Simulation summary

NbW3MoC5 [P3m1], neutral C vacancy (site 3 of 5), 40-atom cell by r²SCAN → density of states N(E) averaged over approximately EF ± 0.4 eV 0.279 states/eV per atom
ordered TiSi0.5Ge1.5 [C222], neutral V_Si center, relative to the pure elements, supercell of 36 atoms by PET-MAD-S 1.6 (machine-learned potential) → formation enthalpy 1.42 eV
ordered PtGe0.5Sn0.5 [Pmmn], (1 0 0) surface plane, 7.9 Å thin film by r2SCAN+SOC (remark: doubtful: it includes the strain energy of another functional's geometry) → surface energy per unit area 1.10 J/m2
Rb2Cu2ZrS4 [C2/m], (0 1 0) surface plane, 5.7 Å thin film by r²SCAN → average nearest-neighbor distance 2.476 Å, z_max − z_min of the slab's atomic positions 6.829 Å, shortest nearest-neighbor distance 2.177 Å
reidite (zirconium orthosilicate), B_Si center, on 1 of 10 sublattice sites by PBEsol → substitution energy 4.18 eV
Y6In2NO [Fm-3m] by PBEsol → density of states N(E) averaged over approximately EF ± 0.4 eV 0.446 states/eV per atom, Voigt–Reuss–Hill shear modulus 63.66 GPa, Hill Young's modulus EH 155.2 GPa, elastic constant C11 180.6 GPa, elastic constant C12 47.58 GPa, elastic constant C44 61.82 GPa
Zr5GaSn3 [P63/mcm], Ta_Zr center (8-fold site), on 1 of 20 sublattice sites by PBEsol → density of states N(E) averaged over approximately EF ± 0.4 eV 0.594 states/eV per atom
Ti2V3Fe [R-3m], Nb_Ti center, 12.5% Nb-doped by PBEsol → density of states N(E) averaged over approximately EF ± 0.4 eV 0.930 states/eV per atom
Sc4P3Te [P63/mmc], neutral Te_i center, supercell of 48 atoms by r²SCAN → maximum host-atom displacement Δr_max 2.528 Å
CrIr8 [I4/mmm], Au substituting for Ir (next to 1 Cr and 11 Ir), 1 in 24 by vdW-DF2 → density of states N(E) averaged over approximately EF ± 0.4 eV 0.875 states/eV per atom
UIrSi3 [I4mm], neutral V_U center, relative to the pure elements, supercell of 25 atoms by HSE06 (remark: doubtful: it includes the strain energy of another functional's geometry) → formation enthalpy 3.78 eV
FeB (iron monoboride) [Cmcm] by PET-OMat-S (machine-learned potential) → bulk modulus 250 GPa; vs observed: FeB (Pnma): bulk modulus = 248 GPa (powder, X-ray diffraction in a diamond anvil cell to 24 GPa)
Pt16Au2Ag9 [C2/m], far configuration by HSE06 (remark: doubtful: it includes the strain energy of another functional's geometry) → defect–defect interaction energy (negative if attractive) -0.005 eV
rhombohedral bismuth(III) selenide [R-3m], Sc_Bi center, 12.5% Sc-doped by HSE06 → computed maximum gap around the Fermi energy 1.289 eV, computed energy gap between occupied and unoccupied states 1.289 eV; vs observed: undoped Bi2Se3 (rhombohedral, R-3m): band gap = 0.3 eV (single crystal)
Ca3Pd2 [R-3], Hf_Ca center (14-fold site), on 1 of 18 sublattice sites by r2SCAN+SOC → density of states N(E) averaged over approximately EF ± 0.4 eV 0.430 states/eV per atom
K4Na2AsBi [P-6m2], Se_As center, on 1 of 4 sublattice sites by HSEsol (remark: doubtful) → net spin magnetic moment per cell 1 μ_B
Ca3SeC3 [P-6m2], (11-20) surface plane, 6.1 Å thin film by r²SCAN → conduction band minimum below the vacuum level 2.68 eV
La2Pd2In [P4/mbm], (1 0 0) surface plane, 7.8 Å thin film by PBEsol → vacuum work function 2.81 eV
Pb2CdSnS4 [Pmm2], neutral Sn_Pb center (site 1 of 2), relative to the pure elements, supercell of 32 atoms by HSE06 (remark: doubtful: it includes the strain energy of another functional's geometry) → formation enthalpy 0.38 eV
TaNb5As3P3 [Imm2], neutral V_P center (site 1 of 3), supercell of 48 atoms by HSEsol → density of states N(E) averaged over approximately EF ± 0.4 eV 0.224 states/eV per atom
In2S3 (indium(III) sulfide) [Fddd], neutral V_In center (site 1 of 2), supercell of 40 atoms, under sulfur-rich conditions by PBEsol (remark: doubtful: the cell isn't fully relaxed) → formation enthalpy 3.69 eV
PdIn [P6/mmm] by PBEsol → density of states N(E) averaged over approximately EF ± 0.4 eV 0.389 states/eV per atom
Hf4ZrS8Te2, Cl substituting for S (site 2 of 4) in a sheet, 1 in 24 by HSE06 → vacuum work function 4.81 eV
TmAl3B4O12 [R32] by r2SCAN0 (remark: doubtful) → computed maximum gap around the Fermi energy 6.680 eV
ZrTe, neutral Zr vacancy in a sheet, 36-atom cell by HSE06 (remark: doubtful) → conduction band minimum below the vacuum level 3.79 eV
Ta2Ge [Pnma], (100) surface, 10.2 Å film by r²SCAN → computed bandgap energy 0.00 eV; vs observed: bulk Ta2Ge (phase not stated): band gap = 0 eV (a metal, no gap)
Ni2AuInSb [P3m1] by BLYP → density of states N(E) averaged over approximately EF ± 0.4 eV 0.448 states/eV per atom
Mg4Co [C2/c] by MACE-MPA-0 (machine-learned potential) → V/N 19.6 A^3/atom
La5Ga2 [C2/c], Cd_Ga center, on 1 of 8 sublattice sites by r²SCAN → substitution energy 0.74 eV
HfV2SnS8 [Pm], two-dimensional (2D) nanosheet, 1 monolayer by rVV10 → net magnetization 0.17 Bohr magnetons per atom
Ti4NiAl7 [Immm], (001) surface, 18.0 Å film by HSE06 → computed bandgap energy 0.00 eV
BaCu2GeS4 [P3121], neutral H_i center, supercell of 24 atoms by HSE06 → computed maximum gap around the Fermi energy 1.786 eV, computed energy gap between occupied and unoccupied states 0.537 eV, net spin magnetic moment per cell 1 μ_B, largest atomic spin magnetic moment 0.226 μ_B; vs observed: undoped BaCu2GeS4 (P3121): band gap = 2.49 eV (UV-vis diffuse reflectance)